Simulation summary

At the AM05 level, Cd2Hg2Zn3Te7 (R3m) (remark: doubtful: it includes the strain energy of another functional's geometry) shows a ΔEf of -0.32 eV/atom.

At the AM05 level, Ga3N2As (P3m1) shows a DOS within ~0.4 eV of EF of 0.093 states/eV per atom.

According to r²SCAN+D3(BJ), ordered SrSb0.5As2.5 (Cm) has a theoretical Eg of 0.39 eV.

At the optB88-vdW level, Ta2Se (P4/nmm) (ε_[100] = +2.4%, uniaxial) shows a DOS within ~0.2 eV of EF of 0.612 states/eV per atom, an E_strained − E_unstrained of 5.574 meV atom⁻¹ and a uniaxial stress (+ tensile, − compressive) of 3.929 GPa.

According to PBEsol, Ti3MoSi2 (Fmm2) has an atomic volume of 14.8 Å³/atom.

According to r2SCAN, LaAgSi (I-4m2) has a DOS within ~0.2 eV of EF of 0.666 states/eV per atom, a direction-averaged Drude plasma frequency of 2.630 eV, an ab-plane unscreened plasma frequency of 2.967 eV, an intraband plasma frequency ωp (E ∥ c) of 1.772 eV, a ρ0λ averaged over transport directions of 23.79 10⁻¹⁶ Ω m² and a resistivity–mean free path product in the basal plane of 18.78 10⁻¹⁶ Ω m².

At the SOGGA level, ordered Rb0.5K0.5Br (Fm-3m) shows a theoretical Eg (direct) of 4.207 eV.

According to PBEsol, Y3AgGa2 (P4/mmm) (on the lattice of Sc3AgGa2) (remark: without LO-TO splitting) has an ω_max(Γ) of 211 cm^-1.

According to HSE06+D3, Y2Br4ICl (Cm) has a density of 3.681 g/cm3, a nearest-neighbor distance averaged over all atoms of 2.765 Å, a unit cell dimension a of 7.179 Å, a lattice parameter b of 12.43 Å, a lattice constant c of 7.127 Å and a conventional unit-cell parameter β of 110.7 degrees.

According to r2SCAN, Zr4Rh4AsP3 (P-43m) has a static εr of 20.9.

According to PET-OMat-S (machine-learned potential), ScTiAu2 (P4/mmm) has a K0 of 118 GPa.

At the r²SCAN+D3(BJ)-ATM level, CuAlGaO4 (Imma) shows a ΔEf of -2.09 eV/atom.

At the MACE-MPA-0 (machine-learned potential) level, ZrHfCN (I-4m2) shows a K0 of 280 GPa.

At the HISS level, YLa2Al2 (Cmmm) shows a DOS within ~0.2 eV of EF of 0.850 states/eV per atom.

According to r2SCAN, MnPt5 (Cmmm) (+2% biaxial strain in (010), no Poisson relaxation) has a theoretical Eg of 0.00 eV.

According to rev-vdW-DF2, LaYRu2Co2B4 (C222) (ε_[100] = -0.75%, uniaxial) has a DOS within ~0.2 eV of EF of 0.310 states/eV per atom, an E_strained − E_unstrained of 0.787 meV atom⁻¹ and a uniaxial stress (+ tensile, − compressive) of -2.251 GPa.

According to HSE06, Ag2Sb (Fm-3m) has a DOS within ~0.2 eV of EF of 0.332 states/eV per atom and an avg. Fermi velocity vF of 10.67 10⁵ m/s.

At the optB88-vdW level, RhIn2 (I4/mcm) (remark: doubtful: it includes the strain energy of another functional's geometry) shows a ΔEf of -0.30 eV/atom.

At the PBEsol level, GaAl2PSb2 (P3m1) shows a stiffness matrix element C44 of 28.25 GPa, an isotropic Poisson ratio (VRH) of 0.274, a theoretical Vickers hardness (Hv, empirical model) of 4.707 GPa, a polycrystalline longitudinal elastic wave velocity vl of 4.865 km/s, an aggregate shear-wave velocity VS of 2.716 km/s and a θD^el of 303.6 K.

At the rev-vdW-DF2 level, cinnabar (HgS) (P3221) (+1% biaxial strain in the (0001) plane) (remark: without LO-TO splitting) shows an ω_max(Γ) of 323 cm^-1. In experiments on unstrained HgS (P3121), the highest zone-centre phonon is 342 cm⁻¹ (Raman and infrared spectroscopy).

At the HSE06 level, K5AuSb2 (R-3m) shows an atomic volume of 37.3 Å³/atom.

At the r2SCAN level, Sr3Ga2S6 (I4/mmm) shows an atomic volume of 23.9 Å³/atom.

At the WC level, YZn2Ge (P4/mmm) (+0.8% equibiaxial strain in (001)) shows a DOS within ~0.2 eV of EF of 0.304 states/eV per atom and an avg. Fermi velocity vF of 8.699 10⁵ m/s.

At the optB88-vdW level, NiAg2Zn3 (P4/mmm) shows an atomic volume of 14.7 Å³/atom.

At the r2SCAN level, ZnSiPSb (Cc) (remark: doubtful) shows an average high-frequency dielectric constant of 12.24 and a n_avg (long-wavelength limit, mean over directions) of 3.499.

According to r2SCAN, infinite-layer CaCuO2 (ε_[110] = +1.5%, uniaxial) has a mean transverse strain ε_trans of -0.302 %.

At the LDA level, Ra2YMoO6 (Fm-3m) shows a theoretical Eg of 0.00 eV.

At the PBEsol level, La2Ag2O5 (C2/m) shows an atomic volume of 14.8 Å³/atom.

At the LDA level, platinum silicide (PtSi) (C2/m) shows an atomic volume of 15.8 Å³/atom. Experimentally, PtSi (Pnma) has a volume of 14.79 Å³/atom (diffraction).

At the HISS level, Li2RaPbSe4 (I-42m) shows a theoretical Eg of 2.12 eV.

At the PET-OMat-S (machine-learned potential) level, Nb3TiC2Ge2 (P3m1) (remark: without LO-TO splitting) shows an ω_max(Γ) of 617 cm^-1.

According to r²SCAN+D3(BJ), FeV2S6 (C2/m) has an atomic volume of 16.9 Å³/atom.